First-principles data

## LiO2RbZn (space group I-4m2)
LDA results
atomic volume: 13.1 Å³/atom

## WMnNiAl (space group F-43m), +1.5% shear strain between [001] and [110]
vdW-DF-C09 results
electronic density of states near the Fermi level (within about 0.2 eV): 1.163 states/eV per atom
mean carrier speed at the Fermi energy: 2.494 10⁵ m/s
energy difference ΔE with respect to the unstrained lattice: 1.138 meV/atom
shear stress τ: 1.874 GPa

## LaPd (space group Cmcm)
PBEsol results
atomic volume: 24.5 Å³/atom

## Br4Cl2Cs3Rb3 (space group C2)
HSE06 results
maximum zone-centre vibrational frequency of the computational cell: 110.5 cm-1
formation energy referenced to the Immm phases of Cs3ClBr2 and Rb3ClBr2: 4.624 meV/atom

## LaLiNaScTe4 (space group P2/m)
r²SCAN+rVV10 results
remark: doubtful: it includes the strain energy of another functional's geometry
formation energy from the elements: -1.50 eV/atom

## Sr2Ca4TeSeS4 (space group C2)
rev-vdW-DF2 results
m_h* (harmonic average over directions): 0.457 m₀

## potassium calcium bromide (space group Cmcm), -2.25% biaxial strain in the (001) plane
HSE06 results
theoretical smallest valence-to-conduction band gap at the same k-point: 5.715 eV
energy difference ΔE with respect to the unstrained lattice: 3.809 meV/atom
mean in-plane normal stress in the tension-positive convention: -0.850 GPa

## GeMg3O8Zn3 (space group C2/m)
HSE06 results
theoretical smallest valence-to-conduction band gap at the same k-point: 3.941 eV

## CaNi4O8 (space group R-3m), +1.5% biaxial strain in the (0001) plane, other dimensions held
mBEEF results
net spin moment: 0.15 Bohr magnetons per atom

## strontium hexafluorogermanate (space group Fm-3m)
HSE06 results
volumetric mass density: 3.039 g cm⁻³
average nearest-neighbor distance: 1.877 angstrom
unit-cell edge length a: 8.432 angstrom
Ge-site bond length averaged over the 6 nearest neighbours: 1.800 angstrom

## Cu2Rb2SSe (space group Amm2)
TASK results
electron effective mass m*: 0.44 m₀

## MgO4Zn3 (space group P3m1), +0.75% uniaxial strain along [0001]
r²SCAN results
theoretical band gap E_g: 1.66 eV
experiment: Mg0.25Zn0.75O (alloy, wurtzite, P63mc): band gap = 3.8 eV (film, 300 K, optical absorption)

## tantalum(IV) selenide (space group R-3m), -2.25% uniaxial strain along [11-20]
rVV10 results
remark: without LO-TO splitting
highest Γ-point phonon frequency: 255 cm-1

## GeMgV (space group P4/nmm)
PBEsol results
C33: 202.3 GPa
C44: 55.04 GPa
VRH Poisson's ratio: 0.273
speed of sound (longitudinal, polycrystalline): 5.761 km s⁻¹
polycrystalline transverse sound velocity: 3.221 km s⁻¹
Debye temperature derived from elastic moduli: 420.4 K

## AsBiCa2Mg (space group Cmc21)
r²SCAN results
remark: without LO-TO splitting
highest Γ-point phonon frequency: 282 cm-1

## Mo2NSn (space group R3m)
r²SCAN results
remark: doubtful
(ρλ)_c: 12.43 10⁻¹⁶ Ω m²

## zirconium titanate (space group C2), +3% biaxial strain in the (001) plane, other dimensions held
PBEsol results
energy difference ΔE with respect to the unstrained lattice: 22.66 meV/atom
mean in-plane normal stress in the tension-positive convention: 8.582 GPa

## B2NP (space group Pmc21), -3.6% biaxial strain in the (100) plane
GAM results
theoretical band gap E_g: 0.79 eV

## AgAlF6 (space group R-3)
r²SCAN results
remark: doubtful: a missing or small moment may come from starting with too little spin, or none
electronic density of states near the Fermi level (within about 0.2 eV): 1.314 states/eV per atom

## Ge3La2Ru4Zn (space group P-4m2)
MACE-MPA-0 (machine-learned potential) results
atomic volume: 18.9 Å³/atom

## GeInN2Ti4 (space group P-6m2)
r²SCAN results
atomic volume: 13.5 Å³/atom

## AuCaY2Zn2 (space group I4mm)
PBEsol results
atomic volume: 22.5 Å³/atom

## GePdS4 (space group P-1)
r²SCAN+D3(BJ) results
atomic volume: 19.1 Å³/atom

## Cu4Si (space group Im-3m)
HSE06 results
theoretical band gap E_g: 0.00 eV

## CdGaNi2 (space group P4/mmm)
PBEsol results
bulk resistivity at room temperature: 8.1 μΩ-cm

## Si (space group C2/m), +3% biaxial strain in the (001) plane
r²SCAN results
unit-cell edge length a: 14.24 angstrom
lattice constant b: 3.963 angstrom
unit-cell edge length c: 6.223 angstrom
volumetric mass density: 2.140 g cm⁻³
average nearest-neighbor distance: 2.352 angstrom
shortest bond length from Si to its first coordination sphere: 2.312 angstrom
experiment: unstrained Si (cubic, Fd-3m): density = 2.33 g/cm³ (298 K)

## KLiTe (space group P-6m2)
PBEsol results
remark: without LO-TO splitting
highest Γ-point phonon frequency: 357 cm-1

## Ga5Al3N6As2 (space group P3m1)
MACE-MPA-0 (machine-learned potential) results
formation energy from the elements: -0.54 eV/atom

## Mg3S2Se4Zn3 (space group Cm)
GLLB-SC results
theoretical band gap E_g: 3.47 eV

## Hf3Zn2In (space group P4/mmm)
HSE06 results
atomic volume: 19.2 Å³/atom

## HgMgS2 (space group R-3m)
PET-OMat-S+D3(BJ) (machine-learned potential) results
remark: without LO-TO splitting
highest Γ-point phonon frequency: 373 cm-1

## N2Sc2Ti (space group Immm)
PBEsol results
atomic volume: 12.7 Å³/atom